Simulation summary

AgCuMgSnTe₄ (I4̄), +2% uniaxial strain along [001] by GW (G0W0 from HSE06) -> calculated minimum vertical band gap 0.852 eV
barium trisulfide (Aea2) by GGA-PBEsol -> calculated minimum vertical band gap 0.963 eV [experiment: BaS3 (P-421m): optical gap = 2.6 eV (give or take 0.1, at room temperature, from a Tauc plot of transmittance, on a polycrystalline film)]
In₅AlN₆ (Pmm2) by optB88-vdW (remark: doubtful: the gap is so narrow that the bands may be crossed or inverted) -> calculated minimum vertical band gap 0.100 eV
wurtzite aluminium nitride, +2.25% shear strain between [0001] and [11-20] by HSE -> calculated minimum vertical band gap 5.590 eV [experiment: unstrained AlN (wurtzite, P63mc): band gap = 6.28 eV (300 K)]
NaMgBN₂ (I4̄m2), -2.25% uniaxial strain along [001], other dimensions held by ωB97X -> calculated minimum vertical band gap 8.616 eV
BiSbSeTe₂ (R3̄m) by HISS+SOC (remark: doubtful: the gap is so narrow that the bands may be crossed or inverted) -> calculated minimum vertical band gap 0.105 eV
zirconium(IV) sulfide (P6₃mc), +3.6% uniaxial strain along [0001], other dimensions held by HSE06+D3 -> calculated minimum vertical band gap 2.586 eV, strain energy E_s 1.298 meV per atom, applied uniaxial stress (σ > 0 for tension) 0.583 GPa
BaGaAs (P3m1), on the lattice of BaGaSb by HSE12s -> calculated minimum vertical band gap 1.073 eV
SnGeSi₂O₈ (C2/m) by r²SCAN -> calculated minimum vertical band gap 3.511 eV
TlHfS₂Cl (P2₁/m), -3% uniaxial strain along [010] by GW (G0W0 from HSE06) -> calculated minimum vertical band gap 2.661 eV
AgCd₂GaTe₄ (I4̄2m), +1% biaxial strain in the (001) plane, other dimensions held by mBJ -> calculated minimum vertical band gap 1.359 eV
AlBr2I (P-1) by DD-PBE0 -> calculated minimum vertical band gap 5.955 eV
Al5P2As3 (Imm2), on the lattice of Ga5P2As3 by r2SCAN0 -> calculated minimum vertical band gap 3.098 eV
RbAu₂PS₄ (I222), on the lattice of RbAu2PSe4 by HISS+SOC -> calculated minimum vertical band gap 3.401 eV
YSc₆AlN₈ (Cmmm) by HSE -> calculated minimum vertical band gap 1.112 eV
MgZnPb₂Br₈ (C2/m), -1.5% uniaxial strain along [010] by B1WC -> calculated minimum vertical band gap 3.944 eV
RbK₂NaBr₄ (P2/m) by LDA -> calculated minimum vertical band gap 4.018 eV
Na₂LiSb (F4̄3m) by HSE -> calculated minimum vertical band gap 1.613 eV
HgIn₄As₄Se (R3m) by HISS -> calculated minimum vertical band gap 0.668 eV, harmonic average of the effective mass of holes over crystal directions 0.114 mₑ
Cu₂CdSnSe₃Te (Cm), -1.5% biaxial strain in the (010) plane, other dimensions held by HSE -> calculated minimum vertical band gap 0.750 eV, strain energy E_s 5.229 meV per atom, average in-plane stress (σ_xx + σ_yy)/2 (tensile > 0) -2.112 GPa
1T-Sc₂CCl₂ by rSCAN -> calculated minimum vertical band gap 1.419 eV
In3AlAs3Sb (Pm) by B1WC -> calculated minimum vertical band gap 0.284 eV
Al₂Tl₂SSe₃ (P3m1) by HSE -> calculated minimum vertical band gap 1.882 eV
stannite CZGS (I4̄2m), on the lattice of Cu2ZnSnS4 by GGA-PBEsol -> calculated minimum vertical band gap 0.151 eV [experiment: unstrained Cu2ZnGeS4 (stannite, I-42m): band gap = 2.25 eV (300 K, direct)]